Simulation summary

| compound | symmetry | system | functional | remark | highest phonon wavenumber at q = 0 (without LO–TO splitting) [cm-1] | lab value |
|---|---|---|---|---|---|---|
| NaHF2 | R-3m | - | MACE-MPA-0 (machine-learned potential) | without LO-TO splitting | 1560 | highest zone-centre phonon = 1500 cm⁻¹ (A2u, HF2 asymmetric stretch, broad band, vibrational and neutron spectroscopy) |
| Zr2PbSrO6 | I-42m | - | DFT (PBEsol) | without LO-TO splitting | 789 | - |
| diamond (C) | - | - | DFT (PBE) | without LO-TO splitting | 1291 | highest zone-centre phonon = 1331 cm⁻¹ (diamond, Raman) |
| GaIn3PSb3 | Pmm2 | +0.75% biaxial strain parallel to (001) | DFT (PBEsol) | without LO-TO splitting | 273 | - |
| xenotime YPO4 | I41/amd | - | DFT (r2SCAN) | without LO-TO splitting | 1058 | highest zone-centre phonon = 1058 cm⁻¹ (Raman) |
| LiPd2As | Fm-3m | - | PBE+rVV10L | without LO-TO splitting | 358 | - |
| Al2GaSb2As | P3m1 | - | PET-OMat-S (machine-learned potential) | without LO-TO splitting | 347 | - |
| In3AlP2Sb2 | Amm2 | - | DFT (r2SCAN) | without LO-TO splitting | 353 | - |
| SnI2 | - | 2D slab | PET-OMat-S (machine-learned potential) | without LO-TO splitting | 139 | - |
| fluorite-type CoSi2 | - | -1.5% biaxial strain parallel to (110) | PET-MAD-S 1.6 (machine-learned potential) | without LO-TO splitting | 338 | - |
| Ti2CO2 | I-4m2 | - | PBE+D3(BJ) | without LO-TO splitting | 723 | - |
| Cd3Mg2SeTe4 | R3m | - | PET-OMAD-S+D3(BJ) (machine-learned potential) | without LO-TO splitting | 307 | - |
| Pd2CaAs2 | I4/mmm | - | DFT (PBEsol) | without LO-TO splitting | 249 | - |
| Al3ScC3 | P63/mmc | under uniaxial strain of +1% in the [0001] direction, other dimensions fixed | DFT (PBEsol) | without LO-TO splitting | 787 | - |
| Al2Co | P-3m1 | - | MACE-MPA-0 (machine-learned potential) | without LO-TO splitting | 300 | - |
| AlB2N2Sb | Cm | - | rVV10 | without LO-TO splitting | 1150 | - |
| MgZnO2 | P4/mmm | - | DFT (LDA) | without LO-TO splitting | 517 | - |
| HfSi3C4 | P-4m2 | - | GFN1-xTB (tight binding) | without LO-TO splitting | 723 | - |
| Nb5C2N3 | R-3m | - | PET-MAD-S 1.6 (machine-learned potential) | without LO-TO splitting | 610 | - |
| Al4ZnCdO8 | F-43m | - | DFT (PBEsol) | without LO-TO splitting | 815 | - |
| ZrO2 | P42/nmc | -2.4% [001] uniaxial strain | RPBE | without LO-TO splitting | 626 | unstrained ZrO2 (tetragonal, P42/nmc): highest zone-centre phonon = 648 cm⁻¹ (powder, Raman spectroscopy) |
| CoPd2Ni | Cm | - | EAM (force field) | without LO-TO splitting | 256 | - |
| Zn3Hg3SSe5 | P3m1 | - | PET-OMAD-S (machine-learned potential) | without LO-TO splitting | 308 | - |
| La4Se3S | Pm-3m | - | PET-OMat-S (machine-learned potential) | without LO-TO splitting | 201 | - |